Cd$_3$ZnTe$_4$ (space group I$\bar{4}$2m) by HSE06+D3 → net moment 0.00 μB/atom
BaSr$_4$MoN$_4$ (space group P4/nbm) by r2SCAN (remark: the magnetic order is undecided) → net moment 0.12 μB/atom
ZnBeSe$_2$ (space group R3m) by HSE06 → calculated least direct gap 3.46 eV
Ag$_3$Ge$_5$As$_2$P$_4$ (space group I$\bar{4}$2m) by r²SCAN with the gap of HSE06, with independent particles → film's extinction coefficient k at 365 nm 2.54, film's refractive index n at 365 nm 4.01
Rb3K3BaHfNb6O21 (space group P1) by r2SCAN → largest coupling of a longitudinal thickness vibration 48.9 %, largest longitudinal piezoelectric strain coefficient 136.3 pC/N, largest longitudinal piezoelectric stress coefficient 7.84 C/m², largest transverse coefficient e31,f of a clamped film 10.58 C/m², largest longitudinal piezoelectric voltage coefficient 111.6 mV m/N, largest harvesting figure e31,f²/ε 87.8 GPa
Hf$_2$O (space group P$\bar{3}$1m) by r2SCAN → density 13.53 g/cm³, cohesive energy 7.09 eV/atom, states at Fermi level 0.23 per eV per atom
sillenite-type bismuth silicon oxide by r²SCANh → volume 15.7 Å³/atom; vs observed: volume = 15.63 Å³/atom (diffraction)
CsBaYWO$_6$ (space group F$\bar{4}$3m) by HSE06 → calculated least direct gap 3.96 eV